Task: estimate the PET-MAD-S 1.6 (machine-learned potential) result for LaIr3Si2 in P6/mmm.
Answer: frequency of the lowest Γ-point optical mode (negative values denote imaginary frequencies) 67.53 1/cm

Task: estimate the PBE+D3(BJ) result for Mg5S4Te in R3m (remark: doubtful: it includes the strain energy of another functional's geometry).
Answer: formation enthalpy -1.32 eV per atom

Q: What does GGA-PBE give for Cs2RbI3 in I4/mmm (+1.5% uniaxial strain along [001])?
A: The average volume per atom is 59.8 Å³/atom.

Task: estimate the GGA-PBEsol result for NiCo2Si6 in Immm.
Answer: electronic DOS in a window of about ±0.2 eV centered on the Fermi energy 0.212 states/eV per atom

Task: estimate the GGA-PBE result for FeCoHfSi2 in Pbcm.
Answer: magnetic moment 0.00 μ_B/atom

Q: What does GGA-PBE give for VTiNbO6 in Cm?
A: The average volume per atom is 11.7 Å³/atom.

Task: estimate the r2SCAN+D4 result for Li2Br3 in R-3c (at 8 GPa).
Answer: electronic DOS in a window of about ±0.2 eV centered on the Fermi energy 0.847 states/eV per atom

Task: estimate the LDA (VWN) result for Ta3Zn in Pmm2.
Answer: electronic DOS in a window of about ±0.2 eV centered on the Fermi energy 0.909 states/eV per atom and average Fermi velocity 2.999 10⁵ m/s

Task: estimate the PET-OMat-S (machine-learned potential) result for CoAgAlAs in Pm.
Answer: formation enthalpy -0.05 eV per atom

Q: What does GGA-PBE give for GaScO3 in P3m1 (remark: doubtful: it includes the strain energy of another functional's geometry)?
A: The formation enthalpy is -2.54 eV per atom.

Experiment gives Fe0.25Co0.25Ni0.25Pt0.25 (alloy, Fm-3m) a saturation moment per atom of 1.456 μB (50 K, isothermal magnetization curve).
Q: What does revTPSS give for FeCoPtNi in Pmmm?
A: The magnetic moment is 1.41 μ_B/atom.

Q: What does GGA-PBE give for Sr2SnTiO6 in P4mm (on the lattice of Ba2SnTiO6)?
A: The calculated direct gap E_g,dir is 2.755 eV.

Task: estimate the GGA-PBEsol result for GaB4N5 in R3m (+2% biaxial strain in the (10-10) plane, other dimensions held).
Answer: reciprocal of the direction-averaged inverse hole effective mass 0.881 m_0, strain energy E_s 13.77 meV per atom and mean in-plane stress (negative in compression) 15.77 GPa

Task: estimate the r²SCAN result for NaLaZr2O6 in Pmma (+3.6% biaxial strain in the (010) plane).
Answer: d_max from O to its first coordination shell 2.447 Å and out-of-plane strain ε_⊥ for the (010) orientation -2.037 %

Task: estimate the DFT-LDA result for Zn4SSe3 in Cm.
Answer: calculated direct gap E_g,dir 1.360 eV

Q: What does GGA-PBEsol give for a sheet of Hf3TaSe8?
A: The average nearest-neighbour interatomic distance is 2.617 Å, the thickness d from the bottommost to the topmost atom is 3.218 Å, the cell length a is 7.261 Å and the mean bond length between the Ta site and its 6 nearest neighbours is 2.599 Å.

Q: What does PET-OMat-S (machine-learned potential) give for Ni3AgCu2Sn2 in Cmmm (+1.6% biaxial strain in the (100) plane)?
A: The average volume per atom is 14.5 Å³/atom.

Task: estimate the r²SCAN result for LiSc2Pt in Fm-3m.
Answer: electronic DOS in a window of about ±0.2 eV centered on the Fermi energy 0.719 states/eV per atom and average Fermi velocity 2.303 10⁵ m/s

In the lab, In2Ge2O7 (C2/m) shows a band gap of 4.43 eV.
Q: What does PBE0@PBE give for pyrochlore indium digermanate?
A: The calculated bandgap is 3.74 eV.

Experiment gives GaP0.5As0.5 (alloy, F-43m) a smallest direct gap of 2.04 eV (polycrystal, 1e+17 carriers per cm³, 300 K, electroreflectance).
Q: What does GW (G0W0 from LDA) give for CuAu-ordered Ga2PAs?
A: The calculated direct gap E_g,dir is 1.604 eV.

When BaSnO3 (Pm-3m) is measured, the shear modulus is 99.9 GPa (cubic, ceramic), the Young's modulus is 244 GPa (cubic, ceramic) and the Poisson's ratio is 0.22 (cubic, ceramic).
Task: estimate the optB88-vdW result for cubic barium metastannate.
Answer: Voigt–Reuss–Hill shear modulus 91.64 GPa, E_Hill 217.8 GPa, elastic stiffness constant C11 228.8 GPa, elastic stiffness constant C12 60.27 GPa, elastic stiffness constant C44 96.92 GPa and Poisson's ratio ν_H in the Hill approximation 0.188

Q: What does PBE+D3(BJ) give for WTiSSe3 in P3m1?
A: The electronic DOS in a window of about ±0.2 eV centered on the Fermi energy is 0.283 states/eV per atom.

Q: What does HSE06@PBE give for Ga2BP3 in Imm2 (-1.5% biaxial strain in the (001) plane)?
A: The calculated direct gap E_g,dir is 1.885 eV.

Task: estimate the SevenNet-l3i5+D3(BJ) (machine-learned potential) result for ZrGeSi4N8 in R3m (-1% biaxial strain in the (11-20) plane).
Answer: average volume per atom 9.4 Å³/atom

Measurements on NiSi (Pnma) find a volume of 12.15 Å³/atom (diffraction).
Q: What does PET-OMat-S (machine-learned potential) give for B20 nickel monosilicide in P213?
A: The average volume per atom is 11.4 Å³/atom.

In the lab, PtNi3 (Pm-3m) shows a saturation moment per atom of 0.38 μB (Cu3Au type (L1_2), ordered, annealed, ordered; extrapolated to 0 K).
Task: estimate the GGA-PBE result for L12 PtNi3 in Pm-3m.
Answer: magnetic moment 0.62 μ_B/atom

Q: What does GGA-PBE give for β-Zr2N2S?
A: The formation enthalpy is -1.78 eV per atom.

Measurements on SiO2 (P42/mnm) find an optical gap of 8.75 eV (single crystal, 290 K, optical absorption threshold).
Q: What does PBE0 give for SiO2 in C2?
A: The calculated direct gap E_g,dir is 8.218 eV.

Task: estimate the r²SCAN result for InAl2P2As in P3m1.
Answer: average volume per atom 23.0 Å³/atom

Task: estimate the GGA-PBE result for a 2D sheet of SnPtSe4 (-3% biaxial strain in its plane).
Answer: electron affinity (EA) 4.59 eV

Q: What does GGA-PBE give for In3GaAlSb5 in Cm (+3% biaxial strain in the (100) plane)?
A: The cell length a is 15.15 Å, the lattice constant b is 4.719 Å, the unit-cell edge length c is 11.53 Å, the D_calc is 4.956 g/cm^3, the average nearest-neighbour interatomic distance is 2.777 Å and the shortest Ga–neighbor distance in the first coordination shell is 2.703 Å.

Task: estimate the GGA-PBE result for HfZr2GeS8 in P-4m2.
Answer: formation enthalpy -0.98 eV per atom